At the PBEsol+DMFT level, MnFe3Co3Pt (P4mm) (-1% biaxial strain in the (001) plane) (remark: not the ground state) shows a theoretical band gap Eg of 0.00 eV.

According to evGW0@r2SCAN, Li5CoSeO2 (P4/mmm) has a theoretical band gap Eg of 1.23 eV.

According to HSEsol, VRuCo2 (P4/mmm) has a theoretical band gap Eg of 0.00 eV.

At the DFT (LDA) level, Sc₃Zn₅ (Cmmm) shows a theoretical band gap Eg of 0.00 eV.

According to DFT-HSE06, Ag₂CuNiSn₄ (C2/m) has a theoretical band gap Eg of 0.00 eV.

According to optB88-vdW, Sr3Al3Si2NbO14 (P321) has a theoretical band gap Eg of 3.96 eV.

At the DFT-PBEsol level, YSc4InN6 (P2/m) shows a theoretical band gap Eg of 0.42 eV.

According to HSE06+D3, MgS₄Sc₂ (R3̄m) (with the lattice vectors of MgAl₂S₄) has a theoretical band gap Eg of 2.31 eV. In experiments on unstrained MgS4Sc2 (Fd-3m), the band gap is 3.0 eV (powder, 300 K, optical).

At the revTPSS level, Sn4CSi3 (Amm2) shows a theoretical band gap Eg of 0.00 eV.

At the DFT (LDA) level, CSi (P4̄m2) shows a theoretical band gap Eg of 0.00 eV. Measurements on CSi (phase not stated) find a band gap of 2.86 eV (indirect).

According to DFT-HSE06, In2Ga3Al2N7 (R3m) has a theoretical band gap Eg of 1.75 eV.

According to rMS-RPBEl, B₄Mn₃ (Immm) has a theoretical band gap Eg of 0.00 eV. In experiments on it, the band gap is 0 eV (metallic, no gap).

At the HSE06@PBE level, NaO₃Sb (Cmcm) shows a theoretical band gap Eg of 2.52 eV. In the lab, NaO3Sb (ilmenite, R-3) shows a band gap of 3.6 eV.

According to OFR2, SiTa₂ (I4/mcm) ([100] axis strained uniaxially by -0.8%) has a theoretical band gap Eg of 0.00 eV. In experiments on unstrained SiTa2 (I4/mcm), the band gap is 0 eV (metallic, no gap).

According to SCAN, CuGeNS (R3m) has a theoretical band gap Eg of 0.00 eV.

At the evGW0@r2SCAN level, AlIn₅N₇Y (R3m) ((0001) in-plane biaxial strain of +1%) shows a theoretical band gap Eg of 1.23 eV.